Computed values

L21 AlTaFe₂ was studied in PBEsol, where its calculated electronic band gap equals 0.24 eV.

ordered FeS₀.₅Se₀.₅ (P4mm, #99) was studied in PBE+D3(BJ) (remark: doubtful), where its unit-cell edge length a equals 3.609 Å, its c-axis length equals 5.086 Å, its mass density equals 5.582 g/cc and its ⟨dNN⟩ equals 2.186 Å.

ordered In₀.₅Al₀.₅N (P3m1, #156) (uniaxially strained by +3% along [0001], zero transverse strain) was studied in PBE (remark: without LO-TO splitting), where its highest Γ-point phonon frequency equals 647 1/cm.

Within PET-OMat-S (machine-learned potential), ordered Ge₀.₁₂₅Si₀.₈₇₅ (R3, #146) (+0.8% equibiaxial strain in (0001)) is found to have an energy relative to the unstrained structure of 1.193 meV/atom and a direction-averaged in-plane stress σip (positive for tension) of 1.302 GPa.

Within WC, PtSb (Fm3̄m, #225) (remark: doubtful: it includes the strain energy of another functional's geometry) is found to have a total-energy difference E − E_P63/mmc of 136.9 meV/atom.

Ir₂CoNiAl₄ (P4/mmm, #123) was studied in PET-OMat-S (machine-learned potential), where its volume per atom equals 12.9 Å³ per atom.

Within PBE+D3(BJ), TiMoSe₂Te₂ (Pm, #6) is found to have a volume per atom of 22.4 Å³ per atom.

Within PBEsol, Sr₃HfTi₂O₉ (Cmmm, #65) (+1% equibiaxial strain in (001)) is found to have a volume per atom of 12.7 Å³ per atom.

Within HSE06, CaBi2SnO6 (R-3) (+1.5% biaxial strain in the (0001) plane) is found to have a calculated Eg^dir of 4.144 eV.

PdPt2Ni (Pmmm) was studied in PBE, where its magnetic moment equals 0.43 μB/atom.

Within rev-vdW-DF2, ordered Sn₀.₅Ge₀.₅O (Cmc2₁, #36) (at 2 gigapascals) is found to have a volume per atom of 15.5 Å³ per atom.

Within LDA, Ga₄Br₇ (R3̄m, #166) (remark: doubtful: it includes the strain energy of another functional's geometry) is found to have an E_form of -0.87 eV per atom.

Sc2Ga2AlN5 (R3m) was studied in PET-OMAD-S+D3(BJ) (machine-learned potential), where its elastic constant C44 equals 142.7 GPa, its νH equals 0.223, its longitudinal wave speed cL in a polycrystal equals 8.830 km/s, its isotropic aggregate VS equals 5.276 km/s and its elastic Debye temperature θD equals 816.1 K.

Within PBE+SOC, SrTiO3 (P4mm) is found to have a volume per atom of 12.3 Å³ per atom. In experiments on SrTiO3 (Pm-3m), the volume is 11.91 Å³/atom (diffraction).

Within PBEsol, InGa2Al3P6 (Pm) (+0.5% biaxial strain in the (010) plane) (remark: doubtful) is found to have an electron band mass of 0.40 m_0.

Within PET-OMAD-S (machine-learned potential), ordered Ge₀.₉₃₇₅Si₀.₀₆₂₅ (P3m1, #156) is found to have a volume per atom of 22.6 Å³ per atom.